Calculated properties

## Ta₂Nb₄C₃ [#164], +1.5% [11̄00] uniaxial strain, lateral dimensions fixed
DFT (PBE) results
mean NN distance: 2.199 Å
minimum distance from Ta to its nearest neighbors: 2.197 Å
maximum first-shell Ta–neighbour separation r_max: 2.214 Å

## Ru₂NiGe₂Si [#156], external pressure of 12 GPa
DFT (PBEsol) results
average DOS within approximately ±0.2 eV of the Fermi level: 0.946 states/eV per atom

## Fe₂Pt₃Co₃ [#99]
MACE-MPA-0 (machine-learned potential) results
volume: 13 Å³/atom

## MgMn₆Ga₆ [#191]
MACE-MPA-0 (machine-learned potential) results
volume: 15 Å³/atom

## Fe3Co3O8 [R-3m]
DFT (PBEsol) results
net magnetic moment μ: 0.4 μ_B/atom

## TiNiZn₂ [#225]
MACE-MPA-0 (machine-learned potential) results
formation energy from the elements: -0.2 eV/atom

## La₂ScFeO₆ [#148], external pressure of 5 GPa
PET-OMat-S (machine-learned potential) results
volume: 12 Å³/atom

## wurtzite zinc monoxide
DFT-LDA results
volume: 11 Å³/atom
lab value: volume = 11.80 Å³/atom (diffraction)

## Sc₃CoB₂C₂ [#44]
PET-OMat-S (machine-learned potential) results
arithmetic mean of the Voigt and Reuss shear moduli: 86.11 GPa
modulus of elasticity (Hill average): 217.8 GPa

## MgZrCl₃ [#63]
DFT (PBE) results
remark: doubtful: a missing or small moment may come from starting with too little spin, or none
volume: 21 Å³/atom

## TaNb₃C₂N₂ [#139], biaxial ε_∥ = -1%, (001) plane
DFT (PBEsol) results
volume: 11 Å³/atom

## tin monocarbide [#186], -2.4% uniaxial strain parallel to [11̄00]
DFT (PBEsol) results
strain-induced change in total energy: 7.013 meV per atom
uniaxial stress (+ tensile, − compressive): -5.666 GPa

## 1T-platinum(IV) selenide
PBE+D3(BJ) results
volume: 20 Å³/atom
lab value: volume = 20.18 Å³/atom (diffraction)

## CoPdSi₂ [#4], under biaxial strain of -4.5% in the (001) plane, other dimensions fixed
PET-OMat-S (machine-learned potential) results
strain-induced change in total energy: 74.39 meV per atom
average in-plane stress (tensile positive): -23.70 GPa

## Mg₃ZnSe₄ [#156]
HSE06@PBE results
theoretical bandgap: 3.1 eV

## Mg2ZnO3 [I4/mmm], +0.8% biaxial strain in the (001) plane
DFT (PBEsol) results
frequency of the lowest Γ-point optical mode (negative values denote imaginary frequencies): 156.6 cm^-1
⟨ε_∞⟩: 3.857
polarization-averaged long-wavelength refractive index: 1.964
optical anisotropy Δn (n_e − n_o): -0.036

## InGa₃O₆ [#8]
DFT (PBEsol) results
remark: doubtful
cell parameter a: 11.37 Å
unit cell dimension c: 6.688 Å

## cobalt monogermanide [#221], using the RuGe cell parameters
DFT (PBE) results
average Fermi velocity: 5.213 10⁵ m/s
highest spin moment of any atom: 0.933 Bohr magnetons

## Li2PdIn [F-43m], +2.25% uniaxial strain along [111]
PET-MAD-S 1.6 (machine-learned potential) results
strain-induced change in total energy: 1.863 meV per atom
uniaxial stress (+ tensile, − compressive): 1.664 GPa

## RuRh [#12]
DFT (PBE) results
formation energy from the elements: 0.0 eV/atom

## zinc-blende cadmium monosulfide [#216]
BLYP results
remark: without LO-TO splitting
highest Γ-point phonon frequency: 202 cm^-1
lab value: CdS (F-43m): highest zone-centre phonon = 246 cm⁻¹ (film, 4.1 nm, 100 K, in situ resonant Raman)

## shandite Co₃Sn₂S₂, FM ordering
DFT (PBEsol) results
formation energy from the elements: -0.5 eV/atom

## CdGeAs₄N₂ [#187]
MACE-MPA-0 (machine-learned potential) results
remark: doubtful: it relaxed to a cell whose proportions differ from the given one's by over 8%
frequency of the lowest Γ-point optical mode (negative values denote imaginary frequencies): -43.19 cm^-1

## rock-salt indium mononitride [#225], biaxial ε_∥ = +1.5%, (001) plane
SevenNet-0 (machine-learned potential) results
frequency of the lowest Γ-point optical mode (negative values denote imaginary frequencies): 188.6 cm^-1

## Zn₂HgSeTe₂ [#119], using the Cd₂HgSeTe₂ cell parameters
DFT (PBEsol) results
arithmetic mean of the Voigt and Reuss shear moduli: 18.19 GPa
modulus of elasticity (Hill average): 43.65 GPa
C11: 50.37 GPa
C12: 7.04 GPa
C13: 15.54 GPa
C33: 41.10 GPa

## SrPdCdGa₂ [#129]
rSCAN results
remark: doubtful: the k-mesh, or the interpolation on it, may be too coarse
average DOS within approximately ±0.2 eV of the Fermi level: 0.467 states/eV per atom

## fluorite-type tin(IV) oxide
DFT (PBE) results
theoretical bandgap: 0.2 eV
lab value: SnO2 (rutile, P42/mnm): band gap = 3.59 eV

## Zn₂TiGeO₆ [#146]
DFT (PBE) results
formation energy from the elements: -1.9 eV/atom

## ScAl5N6 [P3m1]
DFT (PBEsol) results
C13: 114.5 GPa
C33: 314.2 GPa
C44: 65.89 GPa
Hill-averaged Poisson ratio: 0.299
longitudinal wave velocity of the polycrystalline aggregate: 9.610 km s⁻¹
polycrystalline transverse sound velocity: 5.146 km s⁻¹

## Zn₂ScAl₃O₈ [#166], under biaxial strain of +1.6% in the (0001) plane, other dimensions fixed
WC results
strain-induced change in total energy: 6.867 meV per atom
average in-plane stress (tensile positive): 6.629 GPa

## CrTiHfN3 [P3m1], +2% biaxial strain in the (0001) plane, other dimensions held
DFT (PBE) results
mean NN distance: 2.165 Å
minimum distance from Ti to its nearest neighbors: 2.172 Å
maximum first-shell Ti–neighbour separation r_max: 2.220 Å

## SiMoN2 [P4/mmm]
PET-OMAD-S (machine-learned potential) results
volume: 10 Å³/atom